DFT results

Formula	Space group	Theory	Average volume per atom [Å3/atom]	lab value
tetragonal NbAu2Ag	#123	DFT (r2SCAN)	17.4	-
monoclinic ordered K0.4Li0.6Br	#12	DFT (PBEsol)	26.4	-
monoclinic Y3Pd2Cd4	#12	DFT (PBEsol)	22.1	-
rhombohedral Au6Si	#148	PET-OMAD-S (machine-learned potential)	16.7	-
La2Co4SiGeN2	Amm2	DFT (r2SCAN)	14.3	-
NaAcTe2	R-3m	PET-MAD-S 1.6 (machine-learned potential)	36.2	-
tetragonal ordered TiTa0.5Nb0.5Mo6	#139	DFT (PBEsol)	15.5	-
Cu2CdGeSe2Te2	P1	DFT (PBEsol)	25.2	-
tetragonal Ti2NbMo5	#139	SCAN+rVV10	15.7	-
Ba2Si	Pnma	DFT (r2SCAN)	38.6	-
triclinic BeCdHg3S5	#1	DFT (r2SCAN)	23.0	-
monoclinic TiPtAg	#10	PET-OMat-S (machine-learned potential)	16.4	-
Mo3WRh8	Cm	DFT (PBEsol)	14.0	-
orthorhombic InAlS3	#36	rVV10	22.9	-
tetragonal AuAsO4	#82	DFT (r2SCAN)	13.6	-
tetragonal ZrMo2Ga4	#139	DFT (r2SCAN)	16.1	-
monoclinic Li2AgVS3Se	#8	DFT (LDA)	24.2	-
rhombohedral Au2In2SnBi	#160	DFT (r2SCAN)	25.5	-
LiO	Pnma	SevenNet-l3i5 (machine-learned potential)	8.6	LiO (P63/mmc): volume = 8.37 Å³/atom (diffraction)
tetragonal LaSnSe	#129	PET-OMat-S (machine-learned potential)	28.6	-
tetragonal TiNbSb	#129	PET-OMat-S (machine-learned potential)	18.9	-
orthorhombic Pb3O4	#55	SevenNet-0 (machine-learned potential)	18.0	Pb3O4 (P42/mbc): volume = 18.20 Å³/atom (293 K, diffraction)
orthorhombic Nb2Co3Ir3	#69	r2SCAN+rVV10	13.3	-
rhombohedral CaMgSbI	#166	r2SCAN+D3(BJ)-ATM+SOC	33.1	-